Calculated properties

HSE06 run on trigonal cadmium metaarsenate in P-31m, neutral O(i), 27 atoms per supercell finished: calculated largest gap near E_F = 3.051 eV, calculated energy of the lowest unoccupied state relative to the highest occupied state = 3.051 eV
PBEsol run on hexagonal Tl3ClBr2 in P-6m2, neutral H(i), (0001) biaxial strain ε = -2.4% (indexed on the ordered crystal's axes), 24 atoms per cell (remark: doubtful: the moment doesn't fit the electron count, so bands are partly filled on this k-mesh) finished: calculated largest gap near E_F = 1.797 eV, calculated energy of the lowest unoccupied state relative to the highest occupied state = 0.000 eV
HSE06+D3(BJ) run on triclinic GaAlS3 in P-1, neutral S(Al), 30 atoms per supercell (remark: doubtful) finished: calculated largest gap near E_F = 1.081 eV
PBEsol run on CdZnAl4O8 in F-43m, neutral Al vacancy, 28-atom cell finished: calculated largest gap near E_F = 2.769 eV, calculated energy of the lowest unoccupied state relative to the highest occupied state = 0.000 eV
HSE06 run on tetragonal InPS4 in I-4, neutral V(S), 30 atoms per supercell finished: calculated largest gap near E_F = 3.050 eV, calculated energy of the lowest unoccupied state relative to the highest occupied state = 3.050 eV [expt.: undoped InPS4 (I-4): band gap 3.44 eV]
PBEsol run on rhombohedral LaSc2BiO6 in R3, Zr(Sc) (site 2 of 2), x_Zr = 25% finished: calculated largest gap near E_F = 1.847 eV, calculated energy of the lowest unoccupied state relative to the highest occupied state = 0.000 eV
r²SCAN+D4 run on SiSe2 in C2/c, S substituting for Se, 1 in 24 finished: calculated largest gap near E_F = 2.082 eV, calculated energy of the lowest unoccupied state relative to the highest occupied state = 2.082 eV [expt.: undoped SiSe2 (phase not stated): band gap 2.4 eV]
PBE0 run on alpha-cristobalite SiO2 in P43212, B substituting for Si, 25% B finished: calculated largest gap near E_F = 6.197 eV, calculated energy of the lowest unoccupied state relative to the highest occupied state = 1.370 eV, total magnetization of the cell = 1 Bohr magnetons, largest single-site spin moment (m_max) = 0.227 Bohr magnetons [expt.: undoped SiO2 (phase not stated): band gap 9.0 eV (300 K)]
PBE run on 2H-WS2 in P63/mmc, neutral O interstitial, under +2% of biaxial strain in the (0001) plane, 24-atom cell finished: calculated largest gap near E_F = 0.498 eV, calculated energy of the lowest unoccupied state relative to the highest occupied state = 0.498 eV [expt.: undoped WS2 (P63/mmc): band gap 1.35 eV (indirect, bulk)]
HSE06 run on trigonal WMoS2Te2 in P3m1 finished: calculated largest gap near E_F = 0.858 eV, calculated energy of the lowest unoccupied state relative to the highest occupied state = 0.858 eV
PBE+D2 run on zirconium nitride chloride, I(Cl) in a sheet, 1/8 substitution finished: calculated largest gap near E_F = 1.845 eV, calculated energy of the lowest unoccupied state relative to the highest occupied state = 1.845 eV
PBE0 run on monoclinic ordered Ge0.25Si0.75O2 in C2/m finished: calculated largest gap near E_F = 6.723 eV, calculated energy of the lowest unoccupied state relative to the highest occupied state = 6.723 eV